| crystal | space group | case | method | remark | result | measured |
|---|---|---|---|---|---|---|
| Au1 Ba2 Mg1 | P4/mmm, no. 123 | - | PBEsol | - | volume per atom 34.4 Å^3/atom | - |
| Mo3 V5 | P4/mmm, no. 123 | Hf at the Mo position (Hf$_{\mathrm{Mo}}$) (site 2 of 2), site fraction 1/12 | r2SCAN+D3(BJ) | - | N(E) within ~0.4 eV of E$_{F}$ 1.126 states/eV per atom | - |
| B2 Co1 Mn2 | Cmmm, no. 65 | Ni at the Co position (Ni$_{\mathrm{Co}}$), site fraction 1/6 | r2SCAN | - | substitution energy 0.31 eV | - |
| VWGe4 | P4/mmm | (110) surface, 4.6 Å film | r2SCAN | doubtful | N(E) within ~0.2 eV of E$_{F}$ 0.745 states/eV per atom | - |
| C1 P1 Zr3 | Cmcm, no. 63 | - | PET-MAD-S 1.6 (machine-learned potential) | - | ΔH$_{f}$ -1.21 eV/atom | - |
| HfSeTe | P-3m1 | sheet, 1 layer | LDA | doubtful: it includes the strain energy of another functional's geometry | ΔH$_{f}$ -0.99 eV/atom | - |
| AsSe2 | C2/m | sheet, 3 layers | rVV10 | - | directionally averaged hole effective mass (harmonic mean) 0.165 m_0 | - |
| In6 Sc5 Ti1 | Immm, no. 71 | - | HSE06 | - | N(E) within ~0.4 eV of E$_{F}$ 0.375 states/eV per atom; spin polarization P close to the Fermi level 29.09 %; largest atomic spin magnetic moment 1.572 Bohr magnetons | - |
| Nb2 O15 Sr5 V2 | P3m1, no. 156 | - | HSE06 | - | theoretical VBM–CBM gap 2.97 eV | - |
| As3 Ga8 P5 | R3m, no. 160 | neutral antisite Ga on the P sublattice (Ga$_{\mathrm{P}}$) (site 2 of 5), 48-site supercell | BEEF-vdW | doubtful: the moment doesn't fit the electron count, so bands are partly filled on this k-mesh | theoretical width of the largest electronic gap close to E$_{F}$ 0.485 eV; theoretical energy separation between the highest filled and lowest empty states 0.000 eV | - |
| FeIn2S4 | I-42m | neutral Fe vacancy, 35-atom cell | HSE06 | doubtful | theoretical width of the largest electronic gap close to E$_{F}$ 1.359 eV; theoretical energy separation between the highest filled and lowest empty states 1.359 eV | undoped FeIn2S4 (alloy, Fd-3m): band gap 1.45 eV (80 K, optical transmission) |
| kotulskite (palladium monotelluride) | P6$_{3}$/mmc, no. 194 | (10$\bar{1}$0) slab, 3.6 Å slab | SOGGA | - | E$_{surf}$ 0.53 J m⁻² | - |
| zinc gallium selenide | P$\bar{4}$2m, no. 111 | Ge at the Ga position (Ge$_{\mathrm{Ga}}$), site fraction 1/8 | HSE06 | - | theoretical width of the largest electronic gap close to E$_{F}$ 1.141 eV; theoretical energy separation between the highest filled and lowest empty states 0.000 eV | undoped ZnGa2Se4 (phase not stated): band gap 2.2 eV (298 K, approximate) |
| Nb2 Ru1 | - | thin film exposing the (001) face, thickness of about 10 Å, with substitution of the outermost Nb by Al | LDA | - | N(E) within ~0.2 eV of E$_{F}$ 0.533 states/eV per atom | - |
| Al4 Ba2 Ge1 Si3 | P$\bar{4}$m2, no. 115 | neutral vacant Al site (Vac$_{\mathrm{Al}}$) (site 1 of 3), 30-atom supercell, elemental reference states | optB88-vdW | doubtful: it includes the strain energy of another functional's geometry | formation energy E$_{f}$ -0.18 eV | - |
| (010) Ag1 Cl6 Cr1 Tl2 surface | C2/m, no. 12 | 10.3 Å slab | HSE06 | - | magnetic moment 0.30 μB/atom | - |